Relaxed structures from a DFT study of interstitial N in ZnO (P63mc)

They can include metastable forms and reference structures, such as a clean host or a free molecule. Learned potentials proposed many of the starting structures, and made any amorphous part.

A periodic cell (NO36Zn36, charge -1), relaxed in r2SCAN with forces of up to 0.25 eV/Å left:
73
Lattice="9.7064 0 0 4.8532 8.406 0 0 0 10.4233" pbc="T T T"
Zn 3.28 1.929 0.034
N 13.388 7.668 1.84
O 6.517 1.904 1.946
O 9.792 1.939 1.899
O 11.251 4.615 1.912
O 4.951 4.715 1.932
O 9.704 7.539 1.923
O 6.684 7.585 1.898
O 3.306 1.996 1.997
O 8.106 4.7 1.968
Zn 8.165 0.992 2.548
Zn 1.68 1.015 2.553
Zn 4.892 0.99 2.573
Zn 6.495 3.739 2.595
Zn 9.678 3.712 2.612
Zn 3.262 3.925 2.562
Zn 5.129 6.577 2.596
Zn 8.133 6.555 2.604
Zn 10.92 6.341 2.788
O 12.711 6.821 2.869
O 8.093 0.941 4.54
O 1.664 0.991 4.543
O 4.868 0.961 4.558
O 6.502 3.734 4.568
O 9.693 3.696 4.581
O 3.255 3.797 4.551
O 5.02 6.538 4.6
O 8.107 6.552 4.57
O 11.108 6.433 4.78
Zn 12.905 7.366 4.9
Zn 9.705 1.821 5.189
Zn 3.276 1.938 5.173
Zn 6.506 1.867 5.19
Zn 4.892 4.694 5.189
Zn 8.109 4.689 5.195
Zn 6.535 7.55 5.213
Zn 11.313 4.581 5.272
Zn 9.641 7.552 5.295
O 12.951 7.45 6.988
O 3.269 1.909 7.154
O 6.486 1.874 7.163
O 9.725 1.864 7.16
O 11.334 4.633 7.236
O 4.882 4.671 7.163
O 8.099 4.689 7.168
O 6.523 7.524 7.178
O 9.695 7.515 7.254
Zn 8.101 0.868 7.707
Zn 4.859 6.58 7.687
Zn 11.36 6.551 7.714
Zn 1.655 0.981 7.8
Zn 4.865 0.98 7.834
Zn 6.489 3.736 7.798
Zn 9.688 3.72 7.803
Zn 3.277 3.758 7.833
Zn 8.091 6.54 7.833
O 4.923 6.567 9.648
O 8.126 0.933 9.675
O 11.353 6.555 9.704
O 1.681 0.993 9.766
O 4.885 0.981 9.802
O 6.507 3.747 9.768
O 3.281 3.788 9.799
O 9.713 3.751 9.762
O 8.126 6.55 9.791
Zn 6.552 1.87 10.396
Zn 9.72 1.868 10.364
Zn 4.911 4.747 10.389
Zn 8.115 4.688 10.412
Zn 11.334 4.704 10.377
Zn 12.965 7.449 10.412
Zn 6.489 7.513 10.37
Zn 9.758 7.497 10.371

A periodic cell (NO36Zn36, charge -1), relaxed in r2SCAN with forces of up to 0.14 eV/Å left:
73
Lattice="9.7064 0 0 4.8532 8.406 0 0 0 10.4233" pbc="T T T"
Zn 3.288 1.895 0.036
Zn 8.129 4.691 0.008
O 12.356 7.166 1.442
O 9.773 1.93 1.937
O 6.549 7.493 1.937
O 3.284 1.892 1.999
O 6.515 1.901 1.958
O 11.31 4.594 1.96
O 4.907 4.683 1.957
O 8.102 4.672 1.983
O 9.623 7.49 1.961
Zn 1.635 0.94 2.568
Zn 4.913 0.934 2.569
Zn 6.487 3.739 2.615
Zn 9.701 3.732 2.622
Zn 3.27 3.778 2.573
Zn 8.073 6.528 2.618
N 13.173 7.607 2.617
Zn 8.152 1.081 2.678
Zn 11.112 6.417 2.679
Zn 5.001 6.51 2.673
O 1.674 0.965 4.559
O 4.898 0.967 4.554
O 9.729 3.749 4.587
O 3.291 3.754 4.557
O 6.502 3.753 4.585
O 8.109 6.548 4.585
O 11.239 6.487 4.625
O 8.144 1.081 4.712
O 5.005 6.512 4.71
Zn 12.966 7.487 4.836
Zn 3.287 1.894 5.191
Zn 6.487 1.901 5.248
Zn 11.37 4.635 5.2
Zn 4.893 4.667 5.249
Zn 8.118 4.685 5.211
Zn 9.697 7.525 5.199
Zn 9.798 1.899 5.258
Zn 6.542 7.533 5.255
O 12.964 7.482 7.015
O 3.281 1.887 7.169
O 6.476 1.891 7.219
O 9.778 1.894 7.224
O 11.359 4.63 7.159
O 4.882 4.659 7.221
O 8.116 4.679 7.187
O 6.533 7.513 7.223
O 9.694 7.51 7.158
Zn 11.35 6.546 7.614
Zn 8.127 0.919 7.682
Zn 4.862 6.575 7.681
Zn 4.875 0.941 7.839
Zn 1.679 0.963 7.841
Zn 3.261 3.739 7.838
Zn 6.505 3.749 7.843
Zn 9.733 3.759 7.835
Zn 8.125 6.538 7.833
O 11.271 6.504 9.567
O 8.142 0.973 9.683
O 4.916 6.559 9.683
O 4.897 0.95 9.809
O 1.675 0.965 9.807
O 3.275 3.76 9.808
O 6.509 3.754 9.81
O 9.74 3.761 9.796
O 8.128 6.551 9.795
Zn 12.943 7.466 10.103
Zn 6.545 1.866 10.41
Zn 9.736 1.885 10.402
Zn 4.893 4.728 10.409
Zn 11.364 4.738 10.417
Zn 6.502 7.489 10.402
Zn 9.788 7.467 10.42

A periodic cell (NO36Zn36, charge +3), relaxed in r2SCAN with forces of up to 0.20 eV/Å left:
73
Lattice="9.7064 0 0 4.8532 8.406 0 0 0 10.4233" pbc="T T T"
O 12.527 7.275 1.579
O 9.76 1.876 1.941
O 11.343 4.642 1.943
O 3.286 1.888 1.953
O 6.513 1.873 1.963
O 4.879 4.7 1.962
O 8.113 4.674 1.959
O 6.513 7.505 1.951
O 9.697 7.489 1.951
N 13.375 7.739 2.302
Zn 1.688 0.969 2.591
Zn 4.881 0.95 2.594
Zn 3.271 3.737 2.591
Zn 6.484 3.742 2.572
Zn 9.72 3.727 2.573
Zn 8.09 6.537 2.57
Zn 8.136 1.297 2.782
Zn 10.92 6.295 2.773
Zn 5.166 6.407 2.759
O 6.505 3.754 4.542
O 9.74 3.758 4.541
O 8.124 6.551 4.538
O 1.651 0.954 4.556
O 4.889 0.959 4.56
O 3.275 3.75 4.555
O 11.36 6.557 4.612
O 8.127 0.984 4.684
O 4.902 6.545 4.664
Zn 3.268 1.884 5.195
Zn 6.453 1.915 5.243
Zn 9.799 1.917 5.247
Zn 4.885 4.634 5.227
Zn 11.373 4.643 5.212
Zn 8.119 4.685 5.192
Zn 6.552 7.522 5.229
Zn 9.704 7.523 5.212
Zn 12.976 7.495 5.261
O 3.264 1.881 7.166
O 6.473 1.897 7.198
O 9.763 1.895 7.199
O 11.351 4.64 7.167
O 4.879 4.656 7.183
O 8.11 4.679 7.166
O 6.525 7.498 7.183
O 9.699 7.502 7.167
O 12.967 7.483 7.26
Zn 8.117 1.018 7.74
Zn 4.944 6.516 7.737
Zn 11.278 6.508 7.689
Zn 1.668 0.952 7.824
Zn 4.864 0.954 7.824
Zn 3.265 3.728 7.82
Zn 6.503 3.756 7.83
Zn 9.719 3.759 7.821
Zn 8.117 6.535 7.822
O 4.904 6.536 9.746
O 11.288 6.509 9.687
O 1.651 0.947 9.793
O 4.886 0.945 9.795
O 8.113 0.957 9.751
O 6.495 3.748 9.799
O 9.722 3.742 9.79
O 3.265 3.753 9.789
O 8.113 6.547 9.79
Zn 12.939 7.454 9.787
Zn 3.269 1.884 10.408
Zn 6.5 1.879 10.403
Zn 9.738 1.873 10.377
Zn 4.879 4.682 10.402
Zn 8.116 4.686 10.401
Zn 11.347 4.671 10.381
Zn 6.501 7.489 10.392
Zn 9.731 7.487 10.391

A periodic cell (NO36Zn36, atomic moments summing to 0.7 μB), relaxed in r2SCAN with forces of up to 0.14 eV/Å left:
73
Lattice="9.7064 0 0 4.8532 8.406 0 0 0 10.4233" pbc="T T T"
N 13.364 7.315 1.678
O 6.469 1.932 1.924
O 9.735 1.859 1.95
O 4.92 4.619 1.936
O 6.598 7.483 1.923
O 9.675 7.479 1.931
O 3.263 1.883 1.965
O 8.148 4.663 1.965
O 11.366 4.678 1.951
Zn 1.655 0.922 2.566
Zn 4.893 0.932 2.552
Zn 3.287 3.748 2.578
Zn 9.764 3.72 2.57
Zn 6.521 3.759 2.602
Zn 5.089 6.446 2.619
Zn 8.122 6.519 2.608
O 12.454 7.755 2.612
Zn 8.082 1.253 2.747
Zn 11.051 6.401 2.755
O 1.658 0.944 4.544
O 4.889 0.945 4.54
O 9.752 3.738 4.545
O 3.271 3.746 4.555
O 6.507 3.765 4.57
O 4.895 6.545 4.564
O 8.111 6.54 4.575
O 8.127 1.052 4.689
O 11.258 6.484 4.696
Zn 12.928 7.502 5.042
Zn 3.274 1.879 5.185
Zn 6.453 1.916 5.244
Zn 9.799 1.897 5.25
Zn 4.881 4.683 5.197
Zn 8.144 4.671 5.199
Zn 6.502 7.493 5.195
Zn 11.365 4.62 5.262
Zn 9.686 7.517 5.25
O 12.956 7.48 7.069
O 3.258 1.872 7.16
O 6.465 1.894 7.199
O 9.761 1.881 7.206
O 11.352 4.644 7.218
O 4.871 4.662 7.158
O 8.123 4.669 7.168
O 6.509 7.486 7.155
O 9.707 7.498 7.206
Zn 8.108 0.936 7.704
Zn 11.349 6.546 7.723
Zn 4.862 6.552 7.703
Zn 1.658 0.928 7.82
Zn 4.862 0.951 7.832
Zn 3.272 3.724 7.823
Zn 9.721 3.738 7.841
Zn 6.493 3.763 7.81
Zn 8.102 6.532 7.802
O 8.108 0.976 9.681
O 4.926 6.535 9.663
O 11.335 6.551 9.704
O 1.652 0.947 9.789
O 4.878 0.952 9.796
O 9.744 3.742 9.81
O 3.273 3.754 9.793
O 6.511 3.76 9.774
O 8.126 6.539 9.767
Zn 12.972 7.496 10.222
Zn 3.264 1.889 10.419
Zn 6.512 1.887 10.377
Zn 9.718 1.854 10.387
Zn 4.894 4.71 10.387
Zn 8.123 4.686 10.407
Zn 11.366 4.71 10.388
Zn 6.501 7.473 10.377
Zn 9.741 7.481 10.387

A periodic cell (NO36Zn36, charge +1, atomic moments summing to 1.6 μB), relaxed in r2SCAN with forces of up to 0.22 eV/Å left:
73
Lattice="9.7064 0 0 4.8532 8.406 0 0 0 10.4233" pbc="T T T"
N 13.051 7.919 1.595
O 6.465 1.892 1.935
O 9.763 1.919 1.931
O 4.899 4.608 1.948
O 3.257 1.857 1.956
O 11.33 4.622 1.952
O 8.108 4.692 1.966
O 6.477 7.478 1.957
O 9.732 7.482 1.956
O 12.951 6.878 2.324
Zn 1.637 0.943 2.58
Zn 4.866 0.943 2.591
Zn 8.118 1.23 2.65
Zn 3.256 3.717 2.58
Zn 6.514 3.726 2.596
Zn 9.71 3.746 2.599
Zn 8.103 6.564 2.576
Zn 5.193 6.312 2.774
Zn 11.019 6.328 2.773
O 8.118 6.565 4.549
O 1.646 0.949 4.55
O 4.883 0.949 4.559
O 8.121 0.944 4.558
O 3.266 3.752 4.554
O 6.509 3.751 4.563
O 9.733 3.759 4.566
O 4.921 6.531 4.667
O 11.312 6.534 4.666
Zn 3.265 1.884 5.191
Zn 6.488 1.887 5.197
Zn 9.757 1.892 5.195
Zn 8.12 4.702 5.2
Zn 6.539 7.521 5.248
Zn 12.971 7.473 5.187
Zn 4.882 4.63 5.25
Zn 11.365 4.638 5.253
Zn 9.698 7.519 5.256
O 3.252 1.883 7.163
O 6.468 1.897 7.153
O 9.75 1.906 7.151
O 4.872 4.658 7.202
O 8.106 4.695 7.168
O 11.353 4.668 7.206
O 6.505 7.502 7.203
O 9.708 7.501 7.211
O 12.965 7.491 7.177
Zn 8.111 0.994 7.692
Zn 4.896 6.53 7.747
Zn 1.639 0.965 7.817
Zn 4.861 0.967 7.817
Zn 3.256 3.729 7.832
Zn 6.505 3.749 7.815
Zn 9.714 3.761 7.81
Zn 8.102 6.546 7.834
Zn 11.322 6.542 7.755
O 8.12 1.054 9.664
O 4.894 6.548 9.74
O 1.641 0.953 9.789
O 4.886 0.954 9.788
O 3.264 3.753 9.799
O 6.502 3.774 9.782
O 9.738 3.785 9.777
O 8.118 6.562 9.803
O 11.353 6.562 9.751
Zn 12.981 7.56 10.014
Zn 3.265 1.884 10.407
Zn 6.496 1.906 10.375
Zn 9.745 1.919 10.373
Zn 4.88 4.691 10.397
Zn 8.119 4.691 10.406
Zn 11.36 4.699 10.4
Zn 6.494 7.493 10.396
Zn 9.742 7.494 10.394

A periodic cell (NO36Zn36, atomic moments summing to 0.8 μB), relaxed in r2SCAN with forces of up to 0.16 eV/Å left:
73
Lattice="9.7064 0 0 4.8532 8.406 0 0 0 10.4233" pbc="T T T"
N 13.016 7.913 1.683
O 6.457 1.948 1.933
O 9.784 1.97 1.926
O 4.908 4.632 1.922
O 11.319 4.637 1.929
O 6.479 7.494 1.95
O 3.262 1.878 1.966
O 8.114 4.723 1.965
O 9.738 7.499 1.951
Zn 1.626 0.964 2.567
Zn 4.889 0.966 2.577
Zn 8.125 1.185 2.618
Zn 3.256 3.763 2.554
Zn 6.518 3.763 2.598
Zn 9.71 3.773 2.609
Zn 8.107 6.593 2.572
O 12.95 6.915 2.627
Zn 5.13 6.363 2.75
Zn 11.075 6.367 2.755
O 1.648 0.958 4.545
O 3.267 3.757 4.54
O 8.117 6.571 4.546
O 4.881 0.956 4.555
O 8.118 0.968 4.562
O 6.516 3.749 4.567
O 9.725 3.752 4.576
O 4.98 6.507 4.691
O 11.249 6.505 4.696
Zn 12.968 7.445 5.038
Zn 3.265 1.891 5.183
Zn 6.497 1.883 5.197
Zn 9.742 1.882 5.194
Zn 4.89 4.626 5.244
Zn 8.119 4.71 5.198
Zn 11.358 4.628 5.252
Zn 6.547 7.532 5.251
Zn 9.688 7.53 5.262
O 12.96 7.475 7.066
O 3.254 1.879 7.158
O 6.477 1.882 7.158
O 9.742 1.889 7.154
O 4.878 4.645 7.199
O 8.107 4.694 7.168
O 11.352 4.65 7.207
O 6.513 7.507 7.207
O 9.702 7.502 7.218
Zn 8.111 0.929 7.701
Zn 4.867 6.546 7.703
Zn 11.349 6.549 7.721
Zn 1.637 0.966 7.82
Zn 4.865 0.966 7.822
Zn 3.262 3.727 7.829
Zn 6.51 3.734 7.812
Zn 9.71 3.744 7.803
Zn 8.101 6.544 7.841
O 8.123 0.994 9.662
O 4.899 6.531 9.681
O 11.342 6.539 9.702
O 1.646 0.954 9.789
O 4.886 0.954 9.791
O 3.264 3.745 9.794
O 6.513 3.755 9.775
O 9.727 3.764 9.768
O 8.115 6.564 9.81
Zn 12.977 7.483 10.227
Zn 3.267 1.881 10.42
Zn 6.524 1.879 10.384
Zn 9.721 1.889 10.38
Zn 4.89 4.693 10.375
Zn 8.12 4.689 10.408
Zn 11.35 4.693 10.382
Zn 6.466 7.485 10.386
Zn 9.762 7.486 10.387

A periodic cell (NO36Zn36, charge -1), relaxed in HSE06 with forces of up to 0.27 eV/Å left:
73
Lattice="9.7064 0 0 4.8532 8.406 0 0 0 10.4233" pbc="T T T"
Zn 3.274 1.922 0.024
N 13.378 7.678 1.846
O 6.511 1.905 1.941
O 9.797 1.942 1.901
O 11.258 4.62 1.915
O 4.943 4.71 1.925
O 9.704 7.533 1.927
O 6.67 7.58 1.903
O 3.302 1.985 1.988
O 8.108 4.702 1.971
Zn 1.676 1.01 2.559
Zn 4.89 0.986 2.577
Zn 8.168 1.005 2.551
Zn 6.495 3.743 2.59
Zn 9.685 3.713 2.607
Zn 3.262 3.913 2.569
Zn 5.109 6.574 2.594
Zn 8.126 6.562 2.598
Zn 10.938 6.35 2.779
O 12.713 6.844 2.877
O 8.099 0.949 4.543
O 1.662 0.981 4.55
O 4.865 0.956 4.564
O 6.502 3.729 4.564
O 9.693 3.706 4.579
O 3.256 3.798 4.561
O 5.025 6.534 4.604
O 8.108 6.554 4.565
O 11.127 6.441 4.771
Zn 12.922 7.378 4.906
Zn 9.71 1.829 5.179
Zn 3.269 1.933 5.164
Zn 6.505 1.862 5.18
Zn 4.899 4.693 5.182
Zn 8.103 4.692 5.187
Zn 6.535 7.541 5.213
Zn 11.312 4.591 5.267
Zn 9.647 7.543 5.289
O 12.952 7.453 7.009
O 3.269 1.907 7.151
O 6.49 1.879 7.156
O 9.729 1.863 7.154
O 11.337 4.637 7.231
O 4.883 4.665 7.158
O 8.104 4.688 7.165
O 6.52 7.519 7.181
O 9.698 7.519 7.25
Zn 8.104 0.877 7.719
Zn 4.859 6.571 7.697
Zn 11.359 6.553 7.721
Zn 1.657 0.976 7.801
Zn 4.871 0.983 7.833
Zn 6.494 3.74 7.8
Zn 9.697 3.721 7.803
Zn 3.276 3.759 7.831
Zn 8.095 6.542 7.83
O 8.123 0.941 9.686
O 4.92 6.561 9.659
O 11.357 6.556 9.718
O 1.675 0.984 9.768
O 4.881 0.975 9.802
O 6.511 3.748 9.771
O 9.708 3.749 9.764
O 3.273 3.783 9.8
O 8.123 6.551 9.79
Zn 6.542 1.87 10.387
Zn 9.72 1.867 10.366
Zn 4.906 4.739 10.378
Zn 8.113 4.69 10.414
Zn 11.327 4.699 10.374
Zn 6.483 7.508 10.372
Zn 9.755 7.494 10.371
Zn 12.971 7.456 10.413

A periodic cell (NO36Zn36, charge -1), relaxed in DD-RSH-CAM with forces of up to 0.11 eV/Å left:
73
Lattice="9.7064 0 0 4.8532 8.406 0 0 0 10.4233" pbc="T T T"
Zn 3.27 1.913 0.019
N 13.368 7.707 1.832
O 6.498 1.912 1.945
O 9.797 1.955 1.908
O 11.269 4.628 1.921
O 4.929 4.699 1.929
O 9.7 7.518 1.938
O 6.649 7.553 1.913
O 3.288 1.958 1.987
O 8.108 4.7 1.973
Zn 1.661 0.988 2.556
Zn 4.887 0.977 2.576
Zn 8.164 1.032 2.555
Zn 6.492 3.749 2.585
Zn 9.697 3.726 2.6
Zn 3.258 3.883 2.569
Zn 5.071 6.564 2.594
Zn 8.12 6.562 2.596
Zn 10.974 6.362 2.771
O 12.732 6.896 2.878
O 8.105 0.961 4.547
O 1.659 0.977 4.551
O 4.868 0.957 4.565
O 6.502 3.732 4.562
O 9.705 3.714 4.576
O 3.256 3.787 4.561
O 5.016 6.527 4.611
O 8.112 6.554 4.569
O 11.143 6.45 4.768
Zn 12.929 7.394 4.913
Zn 9.718 1.842 5.183
Zn 3.267 1.921 5.167
Zn 6.504 1.866 5.182
Zn 4.898 4.685 5.187
Zn 8.107 4.689 5.183
Zn 6.532 7.53 5.212
Zn 11.318 4.606 5.266
Zn 9.657 7.534 5.283
O 12.956 7.459 7.031
O 3.265 1.899 7.158
O 6.488 1.879 7.161
O 9.734 1.869 7.158
O 11.336 4.641 7.23
O 4.884 4.662 7.165
O 8.106 4.689 7.164
O 6.521 7.511 7.181
O 9.698 7.513 7.245
Zn 8.108 0.891 7.717
Zn 4.864 6.565 7.698
Zn 11.359 6.555 7.721
Zn 1.654 0.967 7.797
Zn 4.872 0.977 7.823
Zn 6.499 3.741 7.796
Zn 9.7 3.726 7.803
Zn 3.272 3.755 7.819
Zn 8.097 6.543 7.83
O 8.124 0.955 9.683
O 4.921 6.552 9.66
O 11.351 6.554 9.718
O 1.668 0.977 9.768
O 4.881 0.973 9.796
O 6.507 3.748 9.77
O 3.272 3.772 9.79
O 9.714 3.754 9.765
O 8.125 6.551 9.791
Zn 6.536 1.871 10.389
Zn 9.722 1.873 10.371
Zn 4.899 4.729 10.379
Zn 8.112 4.689 10.414
Zn 11.333 4.699 10.376
Zn 6.484 7.502 10.379
Zn 9.754 7.494 10.378
Zn 12.977 7.465 10.382
